Calculated properties

* LaYAl₂O₆ (space group I4̄2m, No. 121), -3% uniaxial strain along [001]: DFT-PBEsol (remark: doubtful) direction-averaged hole mass mh (harmonic mean) 2.090 m_0
* WTaCSi (space group R3m, No. 160): PW91 average DOS within approximately ±0.2 eV of the Fermi level 0.729 states/eV per atom, average vF 4.142 10⁵ m/s
* Ga₂PSb (space group Cm, No. 8): DFT (LDA) mass density 6.369 g/cc, mean nearest-neighbor separation 2.530 Å, lattice parameter along the a axis 5.781 Å, cell length b 5.119 Å, cell length c 5.904 Å, angle β between the conventional lattice vectors a and c 119.3 degrees
* SrHfCu₈Ge₂ (space group Cmmm, No. 65), -2.4% biaxial strain in the (010) plane: DFT-PBEsol volume per atom 14.2 Å³/atom
* Ti3C2Ge (space group P63/mmc), +1.6% biaxial strain in the (0001) plane: PET-OMAD-S (machine-learned potential) strain-induced change in total energy 6.853 meV/atom, mean in-plane normal stress in the tension-positive convention 5.598 GPa
* CoCuAl₂ (space group P4/mmm, No. 123), on the lattice of RhCuAl2: DFT-PBE mean nearest-neighbor separation 2.567 Å, mean distance between the cobalt site and the 8 closest atoms 2.536 Å
* TiO2-II (space group Pbcn): optB88-vdW volume per atom 10.4 Å³/atom; vs observed: TiO2 (P42/mnm): volume 10.41 Å³/atom (diffraction)
* AgAlAs₂P₂ (space group C2, No. 5), at 0.5 GPa: DFT-PBEsol (remark: doubtful) relative permittivity εr (electronic contribution, averaged over directions) 15.34, n_avg (long-wavelength limit, mean over directions) 3.917
* ScGaAl₂As₄ (space group P4/mmm, No. 123): SevenNet-0 (machine-learned potential) volume per atom 19.5 Å³/atom
* R8 silicon (space group R3̄, No. 148): HSEsol (remark: doubtful: the gap is so narrow that the bands may be crossed or inverted) calculated bandgap energy 0.10 eV; vs observed: Si (phase not stated): band gap 1.17 eV (near 0 K)
* Hf3Zr3Ti2O16 (space group C2), +1% biaxial strain in the (010) plane: PBE0 calculated bandgap energy 5.78 eV
* cubic thoria: DFT-PBEsol electron effective mass 1.45 m_0
* Ca₂ScNbO₆ (space group P4/mmm, No. 123), at 3 GPa: HSEsol calculated bandgap energy 2.58 eV
* Ti₃V₂N₅ (space group Immm, No. 71), -0.5% uniaxial strain along [100]: DFT-PBEsol average DOS within approximately ±0.2 eV of the Fermi level 0.610 states/eV per atom, strain-induced change in total energy 0.312 meV/atom, uniaxial stress σ (positive in tension) -2.131 GPa
* LiTlCrF₆ (space group P3̄, No. 147): PBE+U lattice parameter along the a axis 5.759 Å, cell length c 8.640 Å
* Hf₂Zr₄C₃N₃ (space group Cm, No. 8): DFT-PBEsol calculated bandgap energy 0.00 eV
* Sr4MoFe3O12 (space group P4/mmm), -3% uniaxial strain along [100]: DFT-PBEsol cell length c 7.805 Å, mass density 5.929 g/cc, mean nearest-neighbor separation 2.053 Å, shortest bond length from Mo to its first coordination sphere 1.899 Å, maximum first-shell bond length around molybdenum 1.919 Å, mean ε_trans 0.839 %
* PbSi5Ge6 (space group C2): DFT-PBEsol (remark: without LO-TO splitting) top zone-centre optical mode 400 cm^-1
* CsCl-type nickel monoaluminide, +1% uniaxial strain along [111]: EAM (force field) strain-induced change in total energy 0.990 meV/atom, uniaxial stress σ (positive in tension) 2.756 GPa
* Sn₂GeSiO₈ (space group P2/m, No. 10): rigid-ion Morse (force field) (remark: without LO-TO splitting) top zone-centre optical mode 928 cm^-1
* HfMoSe₄ (space group P4/mmm, No. 123): DFT-PBE volume per atom 22.2 Å³/atom
* SrZn2Sb2 (space group P-3m1): optB88-vdW calculated bandgap energy 0.00 eV; vs observed: band gap 0.27 eV (polycrystal, thermal gap from the Seebeck maximum)
* molybdenum tetraboride (MoB₄) (space group Immm, No. 71), +2% biaxial strain in the (001) plane: DFT-PBEsol average DOS within approximately ±0.2 eV of the Fermi level 0.094 states/eV per atom, strain-induced change in total energy 13.04 meV/atom, mean in-plane normal stress in the tension-positive convention 12.02 GPa
* Ho₂Mn₄Tl₅ (space group P2₁/m, No. 11): DFT-PBE lattice parameter along the a axis 10.54 Å, cell length b 4.574 Å, cell length c 10.56 Å, angle β between the conventional lattice vectors a and c 103.8 degrees